ordered Mg0.5Cd0.5Y3Sn2 (P4/mmm, no. 123) / DFT-PBEsol / volume 25.7 Å³ per atom
ordered CaAl1.5Ga2.5 (Amm2, no. 38), +2% biaxial strain in the (010) plane / DFT-PBEsol / volume 20.7 Å³ per atom
GeSi8C (R3m), -3% uniaxial strain along [11-20] / DFT-PBEsol / volume 18.0 Å³ per atom
MoCl3 (Pm-3m) / DFT-PBEsol / volume 26.3 Å³ per atom; vs observed: MoCl3 (C2/c): volume = 22.32 Å³/atom (diffraction)
Li2NbSe4V (P-6m2, no. 187) / DFT-r2SCAN / volume 17.7 Å³ per atom
AsTe (Fm-3m, no. 225) / DFT (LDA) / volume 24.7 Å³ per atom
SiTaTi (I4/mmm, no. 139) / GAM / volume 15.9 Å³ per atom
Hf2ReCo3 (P63/mmc) / PET-OMat-S (machine-learned potential) / volume 14.4 Å³ per atom
Te3W (Cmcm, no. 63) / rVV10 / volume 27.0 Å³ per atom
Ru (Fm-3m), -0.5% biaxial strain in the (111) plane / DFT (LDA) / volume 13.1 Å³ per atom; vs observed: unstrained Ru (P63/mmc): volume = 13.55 Å³/atom (diffraction)
FeGa2Hf (Cmcm, no. 63) / DFT-PBEsol / volume 14.9 Å³ per atom; vs observed: FeGa2Hf (Pnma): volume = 15.50 Å³/atom (diffraction)
Cd3ZnS3Te (P3m1) / SevenNet-0+D3(BJ) (machine-learned potential) / volume 25.8 Å³ per atom
S9Sb8 (R-3m, no. 166), -2.4% uniaxial strain along [1-100] / rev-vdW-DF2 / volume 24.9 Å³ per atom
NiPtSi4Zr2 (Cmc2_1, no. 36), +0.75% biaxial strain in the (001) plane / DFT-PBEsol / volume 15.6 Å³ per atom
Mo4Nb3W (P4/mmm, no. 123) / DFT-HSE06 / volume 16.2 Å³ per atom
Ag2S4SnZn (Ama2, no. 40) / DFT-PBEsol / volume 22.3 Å³ per atom